Computed values

Q: What does r²SCAN give for the (10-10) surface of Mg3La3Pt2Pd (P-62m) (19.8 Å film)?
A: The mean density of states in a window of roughly ±0.2 eV centred on E_F is 0.790 states/eV per atom.

Task: estimate the HSE06 result for vanadium at the titanium position (5-fold site) in Ti5P3 (No. 193) (1 of 20 replaced) (remark: doubtful: the cell isn't fully relaxed).
Answer: mean density of states in a window of roughly ±0.4 eV centred on E_F 0.549 states/eV per atom

Q: What does r²SCAN+rVV10 give for BaCoGa6 (No. 123)?
A: The mean density of states in a window of roughly ±0.4 eV centred on E_F is 0.486 states/eV per atom.

Task: estimate the r²SCAN result for TaAgPdCu (P4/nmm).
Answer: calculated energy band gap 0.00 eV

Q: What does HSE03 give for a (10-11)-oriented Ta7Ir6 surface (No. 166) (t_film = 8.9 Å)?
A: The WF is 4.51 eV.

Q: What does PBEsol give for a (1 1 0)-oriented chrome carbide surface (No. 63) (t_film = 8.0 Å)?
A: The mean density of states in a window of roughly ±0.2 eV centred on E_F is 0.964 states/eV per atom.

Task: estimate the SevenNet-0 (machine-learned potential) result for silicon at the phosphorus position (next to 1 Nb and 5 Ta) in ordered Ta0.5Nb0.5P (No. 7) (1 of 16 replaced).
Answer: ΔE_sub 0.91 eV

Task: estimate the r²SCAN result for the (101) surface of MgHf2Ir3 (P4/mmm) (9.0 Å film).
Answer: average nearest-neighbor distance 2.645 angstrom, geometric slab thickness excluding atomic radii 7.707 angstrom and closest atom–atom distance 2.551 angstrom

Task: estimate the PBEsol+DMFT result for a (1 0 0)-oriented ThCr2Si2-type RbCo2Se2 surface (t_film = 7.6 Å).
Answer: maximum dynamically screened moment of a d shell in the paramagnetic state 1.747 μ_B and largest unscreened (instantaneous) d-shell local moment 1.956 μ_B

Task: estimate the TM result for Sc3Pd2Cu (P4/mmm) (remark: doubtful: it includes the strain energy of another functional's geometry).
Answer: E_form -0.61 eV per atom

Q: What does MACE-MPA-0 (machine-learned potential) give for Ir4Rh5Ni (No. 123)?
A: The arithmetic mean of the Voigt and Reuss shear moduli is 168.6 GPa, the Hill-averaged Young's modulus is 432.8 GPa, the C11 is 591.1 GPa, the C12 is 184.0 GPa, the C13 is 246.3 GPa and the C33 is 471.1 GPa.

Q: What does LDA give for Sc4AgZn (No. 123)?
A: The mean density of states in a window of roughly ±0.2 eV centred on E_F is 1.693 states/eV per atom.

Task: estimate the r²SCAN result for ruthenium monoboride (No. 187).
Answer: cell length a 2.857 angstrom and cell length c 2.844 angstrom
Experimentally, it has a = 2.851, c = 2.855 Å (experimental value quoted from the source's ref. 10).

Q: What does HSE06+D3 give for a free-standing 2D crystal of Ca2SCl2 (No. 166) (2-layer)?
A: The average nearest-neighbor distance is 2.759 angstrom, the vertical distance between the top and bottom atoms is 15.33 angstrom and the average interlayer distance d is 9.221 angstrom.

Task: estimate the PBEsol result for a (11-20)-oriented La2CuSi surface (No. 160) (t_film = 6.3 Å).
Answer: mean density of states in a window of roughly ±0.2 eV centred on E_F 0.880 states/eV per atom

Q: What does LDA give for a neutral vacancy on the aluminum sublattice (next to 6 Al, 4 Ir and 4 Pt) in Ir2PtNiAl4 (No. 99) (cell size N_atoms = 32)?
A: The mean density of states in a window of roughly ±0.4 eV centred on E_F is 0.329 states/eV per atom.

Q: What does r²SCAN give for cadmium at the palladium position (site 1 of 3) in Sr2Pd4InAs3 (No. 21) (1 of 12 replaced)?
A: The cell length a is 6.196 angstrom, the unit-cell parameter b is 6.196 angstrom, the cell length c is 10.87 angstrom, the average distance from the dopant site to its 4 nearest neighbors is 2.717 angstrom and the volumetric strain based on volume per atom is 1.313 %.

Task: estimate the MS1 result for Fe3ZnC (No. 221).
Answer: mean density of states in a window of roughly ±0.4 eV centred on E_F 0.831 states/eV per atom, DOS spin polarization near E_F -32.99 % and maximum site-projected spin moment 2.221 μ_B

Q: What does PBEsol give for a (1 1 0)-oriented Co3Ga2Al surface (No. 123) (t_film = 8.0 Å)?
A: The specific surface energy is 1.96 J/m².

Q: What does PBEsol give for ScCoCuIn (F-43m)?
A: The cell length a is 6.229 angstrom, the ρ is 7.756 g/cc, the average nearest-neighbor distance is 2.697 angstrom and the closest atom–atom distance is 2.697 angstrom.

Q: What does PBEsol give for a neutral vacancy on the aluminum sublattice (site 1 of 2) in thiogallate-type cadmium thioaluminate (cell size N_atoms = 35)?
A: The total spin magnetic moment of the cell is 0.999 μ_B and the maximum site-projected spin moment is 0.123 μ_B.

Q: What does mBEEF give for a free-standing 2D crystal of AgInP2Se6 (No. 163) (2-layer)?
A: The hole conductivity effective mass (directional harmonic mean) is 0.688 m0.

Q: What does SevenNet-l3i5 (machine-learned potential) give for Ti6N2O (No. 162)?
A: The lowest zone-center optical phonon frequency (negative if imaginary) is 154.3 cm^-1.

Q: What does r²SCAN+rVV10 give for a neutral La vacancy in LaRhGe2 (Cmcm) (32-atom cell)?
A: The mean density of states in a window of roughly ±0.4 eV centred on E_F is 0.515 states/eV per atom.

Task: estimate the TM result for a (1 0 0)-oriented U2Ir2In surface (No. 127) (t_film = 3.8 Å).
Answer: calculated energy band gap 0.00 eV

Q: What does PBEsol give for carbon at the boron position (8-fold site) in Mn3AlB4 (No. 47) (1 of 16 replaced)?
A: The mean density of states in a window of roughly ±0.4 eV centred on E_F is 0.547 states/eV per atom, the DOS spin polarization near E_F is 17.30 %, the total spin magnetic moment of the cell is 9.212 μ_B and the maximum site-projected spin moment is 1.626 μ_B.

Task: estimate the r²SCAN result for Mg15Mn (No. 187).
Answer: mean density of states in a window of roughly ±0.4 eV centred on E_F 0.374 states/eV per atom, DOS spin polarization near E_F -16.09 % and maximum site-projected spin moment 4.110 μ_B

Task: estimate the r²SCAN result for a (1 0 0)-oriented YBO2Se surface (No. 36) (t_film = 8.4 Å).
Answer: calculated energy band gap 2.97 eV
Experiment gives bulk YBO2Se (Cmc21) a band gap of 3.45 eV (optical).

Task: estimate the HSEsol result for a (1 1 0)-oriented W4Ir5Zn surface (No. 123) (t_film = 7.8 Å).
Answer: calculated energy band gap 0.00 eV

Task: estimate the rMS-RPBEl result for a (0 0 1)-oriented Ni4Au2Si7 surface (No. 12) (t_film = 14.9 Å) (remark: doubtful: it includes the strain energy of another functional's geometry).
Answer: specific surface energy 1.84 J/m²

Q: What does r²SCAN+SOC give for Ta3W4 (No. 139)?
A: The mean density of states in a window of roughly ±0.4 eV centred on E_F is 0.601 states/eV per atom.

Task: estimate the BEEF-vdW result for Ru5Rh (No. 12).
Answer: mean density of states in a window of roughly ±0.4 eV centred on E_F 0.921 states/eV per atom